{"compound": "Au2CuSn", "space_group": "P3m1, trigonal", "method": "DFT-PBEsol", "electronic density of states near the Fermi level (within about 0.2 eV) [states/eV per atom]": 0.394}
{"compound": "BP", "space_group": "P63/mmc, hexagonal", "method": "optB88-vdW", "mean atomic volume [Å³ per atom]": 16.2, "measured": "BP (F-43m): volume = 11.68 Å³/atom (diffraction)"}
{"compound": "CrMn2Te3", "space_group": "C2/m, monoclinic", "method": "DFT-PBE", "electronic density of states near the Fermi level (within about 0.4 eV) [states/eV per atom]": 0.573, "spin polarization around the Fermi energy [%]": -42.08, "maximum local spin moment [μB]": 3.693}
{"compound": "SnSeTe", "system": "sheet", "method": "DFT (r2SCAN)", "electronic density of states near the Fermi level (within about 0.2 eV) [states/eV per atom]": 0.610}
{"compound": "TiS2", "space_group": "P-3m1, trigonal", "system": "+2.4% biaxial (0001) strain at constant perpendicular cell length", "method": "PBE+D3(BJ)", "remark": "doubtful", "electronic density of states near the Fermi level (within about 0.2 eV) [states/eV per atom]": 0.143}
{"compound": "NiCu", "space_group": "P63/mmc", "method": "SevenNet-l3i5 (machine-learned potential)", "mean atomic volume [Å³ per atom]": 11.2}
{"compound": "MnNi2CoB2", "space_group": "Cm", "method": "PET-OMat-S (machine-learned potential)", "lowest zone-center optical phonon frequency (negative if imaginary) [1/cm]": 86.58}
{"compound": "TaNbC2", "space_group": "P-6m2, hexagonal", "method": "DFT (r2SCAN)", "electronic DOS g(E_F) [states/eV per atom]": 0.768, "average Fermi velocity [10⁵ m/s]": 3.827}
{"compound": "Si2GeO6", "space_group": "C222, orthorhombic", "system": "biaxially strained by -1% in the (010) plane", "method": "PBE+D3(BJ)", "remark": "doubtful", "orientationally averaged effective hole mass (harmonic average) [m0]": 2.841}
{"compound": "NaLi2Sc3N3Cl3", "space_group": "Cm, monoclinic", "system": "biaxially strained by +2.4% in the (010) plane", "method": "DFT-PBEsol", "cell length a [Å]": 5.895, "lattice constant b [Å]": 9.881, "c-axis lattice parameter [Å]": 6.579, "calculated density [g/cm3]": 2.906, "mean nearest-neighbour distance [Å]": 2.290, "smallest first-neighbour distance of lithium [Å]": 2.204}
{"compound": "monoclinic HfO2", "space_group": "P21/c", "system": "+5.4% shear strain between [001] and [010]", "method": "optB88-vdW", "remark": "doubtful", "orientationally averaged effective hole mass (harmonic average) [m0]": 2.336}
{"compound": "SnZnO2", "space_group": "P21/m", "method": "PBEsol+D3(BJ)", "remark": "without LO-TO splitting", "highest Γ-point phonon frequency [1/cm]": 573}